PbHf7O16 in P1
functional: HSE06
calculated band gap with spin-orbit coupling: 3.85 eV

AgZn2InSe4(001) surface in I-42m, sites: 1
functional: RPA, on RPBE's structures
adsorption energy of O in the RPA: 2.19 eV
adsorption energy of S in the RPA: 0.77 eV
adsorption energy of O less that of S in the RPA: 1.42 eV

CoNi in R-3m
functional: r2SCAN
largest atomic moment: 1.95 μB
magnetisation: 1.41 T
size of the spin polarisation at Fermi level: 77 %
lead of parallel spins over the best other order: 23 meV per magnetic atom
lab value: CoNi (alloy, Fm-3m): ordered moment 1.8 μB (for Co, neutron diffuse scattering); CoNi (Fm-3m): saturation moment per atom 1.2 μB (extrapolated to 0 K and infinite field, magnetic induction)

FePt in I41/amd
functional: r2SCAN
largest atomic moment: 3.28 μB
magnetisation: 1.50 T
size of the spin polarisation at Fermi level: 63 %
lead of parallel spins over the best other order: 50 meV per magnetic atom
lab value: FePt (L1_0, P4/mmm): saturation magnetisation 1.445 T (298 K); FePt (P4/mmm): ordered moment 2.8 μB (for Fe)

SrScIr in P4/nmm
functional: r2SCAN
magnetic moment: 0.00 μB/atom

double perovskite La2CoFeO6 in R-3, ion: O, by: vacancy, directions: 3
functional: r2SCAN+U (on a learned potential's structures, which DFT didn't relax again where its forces were small, with any size correction from that potential's own relaxations)
remark: here with no correction for the supercell's size
migration barrier for O by vacancies in all three directions: 0.76 eV

Rb5LaBi4Te10 in C2/m
functional: r2SCAN+rVV10
formation energy: -0.93 eV/atom

Mn5As3 in Imm2
functional: r2SCAN
density: 5.34 g/cm³
energy above competing phases: 58 meV/atom
cohesive energy: 3.44 eV/atom
states at Fermi level: 0.70 per eV per atom

LaYI2Cl4(010) surface in Amm2
functional: r2SCAN
surface energy: 0.35 J/m2

Ag2NiFeSe4 in I-4
functional: r2SCAN+rVV10
magnetic moment: 0.25 μB/atom

ordered CoSb2.25As0.75 in R-3
functional: HSE06
calculated least direct gap: 0.72 eV

NaSn2As3 in Cmc21
functional: r2SCANh
calculated least direct gap: 1.12 eV
density: 4.53 g/cm³
energy above competing phases: 75 meV/atom

Sr2HfSe4 in Pbam
functional: r2SCAN+rVV10
bulk modulus: 51 GPa

Zr5C3S2 in R-3m
functional: r2SCAN
bulk modulus: 181 GPa

Na2Mg7Sn2As8 in P-4m2
functional: r2SCAN+rVV10
bulk modulus: 48 GPa

LiAlGe in F-43m
functional: r2SCAN
shear modulus: 59 GPa
Young's modulus: 134 GPa